Computed values

Compound & Space group & Case & Functional & Remark & Result & observed \\
\hline
HfTaNbC3 & Imm2 & -1.5% uniaxial strain along [100] & HSE06 & - & atomic volume 11 A^3/atom & - \\
BePb3STe3 & R3m & - & TASK & - & mh* (harmonic average over directions) 0.411 mₑ & - \\
Hg3Cd4S6Se & R3m & - & PBEsol & without LO-TO splitting & ω_max(Γ) 291 cm-1 & - \\
ordered Ba0.5Ca0.5Mg & P4/mmm & - & PBEsol & without LO-TO splitting & ω_max(Γ) 182 cm-1 & - \\
Mn2PtGe (manganese platinum germanide) & P4/mmm & -2.4% uniaxial strain parallel to [100] & optB86b-vdW+SOC & - & DOS near EF (about ±0.2 eV) 0.817 states/eV per atom; highest spin moment of any atom 3.052 Bohr magnetons; largest magnitude of the atomic orbital moment μL 0.039 Bohr magnetons & - \\
wurtzite CdS & P63mc & +1% uniaxial strain along [1-100] & rSCAN & - & atomic volume 26 A^3/atom & unstrained CdS (P63mc): volume = 25.12 Å³/atom (diffraction) \\
ordered In3P0.5Sb0.5Bi2 & P3m1 & - & PET-MAD-S 1.6 (machine-learned potential) & - & lowest zone-center optical phonon frequency (negative if imaginary) 19.32 cm-1 & - \\
ZnSb2 & Pna21 & - & DD-r²SCANH+SOC & - & calculated VBM–CBM gap 1.2 eV & - \\
ordered KAl0.5In0.5O2 & P2/m & - & evGW0@r²SCAN & - & calculated VBM–CBM gap 5.2 eV & - \\
ordered SnSe0.5S1.5 & R-3m & -1.2% biaxial strain parallel to (0001) & SCAN+rVV10 & - & E_strained − E_unstrained 2.331 meV atom⁻¹; mean biaxial stress (tension positive) -1.243 GPa & - \\
Li2YGaTe4 & I-4 & - & PBEsol & without LO-TO splitting & ω_max(Γ) 318 cm-1 & - \\
NbIrCuPt & Pmmm & - & HSE03 & - & DOS near EF (about ±0.2 eV) 0.711 states/eV per atom; mean magnitude of the group velocity on the Fermi surface 3.792 10⁵ m/s & - \\
ordered Si0.5Sn0.5 & R-3m & - & PET-OMat-S (machine-learned potential) & - & atomic volume 28 A^3/atom & - \\
AlGa2B3N2P4 & Cm & - & r²SCANh & - & calculated direct gap Eg,dir 1.000 eV & - \\
CdCuAgSiSe4 & I-4 & - & r²SCAN+D3(BJ)-ATM & - & electron band mass 0.11 mₑ & - \\
Hf2C (hafnium carbide) & R-3m & - & r2SCAN & - & ΘD (elastic) 276.9 K & - \\